First-principles data

Within PET-OMat-S (machine-learned potential), Al3PSb2 (space group I-4m2) is found to have an E_f of -0.25 eV atom⁻¹.
Within r2SCAN meta-GGA, TaVN2 (space group P-6m2) is found to have an E_f of -1.28 eV atom⁻¹.
InAuPtSn (space group P3m1) was studied in GGA-PBEsol, where its E_f equals -0.39 eV atom⁻¹.
WSi (space group Pm-3m) was studied in GGA-PBEsol, where its E_f equals 0.05 eV atom⁻¹.
NaNCO (space group R3m) was studied in r2SCAN meta-GGA, where its E_f equals -1.08 eV atom⁻¹. In the lab, it shows a formation enthalpy of -405 kJ/mol (298.15 K, critically evaluated thermochemical data).
KSe3Br (space group R3m) was studied in GGA-PBE, where its E_f equals -0.40 eV atom⁻¹.
ZrNbSi (space group P3m1) was studied in GGA-PBEsol, where its E_f equals -0.20 eV atom⁻¹.
HfAg2In (space group Fm-3m) was studied in MS2 (remark: doubtful: it includes the strain energy of another functional's geometry), where its E_f equals -0.12 eV atom⁻¹.
Within GGA-PBEsol, Sr4H4Br3Cl (space group I4mm) is found to have an E_f of -1.54 eV atom⁻¹.
Within AM05, TiNbC (space group R3m) (remark: doubtful: it includes the strain energy of another functional's geometry) is found to have an E_f of -0.58 eV atom⁻¹.
Hg4TeS3 (space group P-43m) was studied in r2SCAN meta-GGA, where its E_f equals -0.17 eV atom⁻¹.
Within r2SCAN meta-GGA, L12 PdPt3 is found to have an E_f of -0.03 eV atom⁻¹.
Within GGA-PBEsol, CaPd2P2 (space group I4/mmm) is found to have an E_f of -0.92 eV atom⁻¹.
Within rev-vdW-DF2, rock-salt lanthanum monoselenide (space group Fm-3m) is found to have an E_f of -2.01 eV atom⁻¹. Experiment gives it a formation enthalpy of -398.5 kJ/mol (298 K).
Within GGA-PBEsol, TiInN2 (space group P4/nmm) (2 + 2 superlattice) is found to have an E_f of -0.71 eV atom⁻¹.
GaAlNP (space group Pmm2) was studied in GGA-PBEsol, where its E_f equals -0.50 eV atom⁻¹.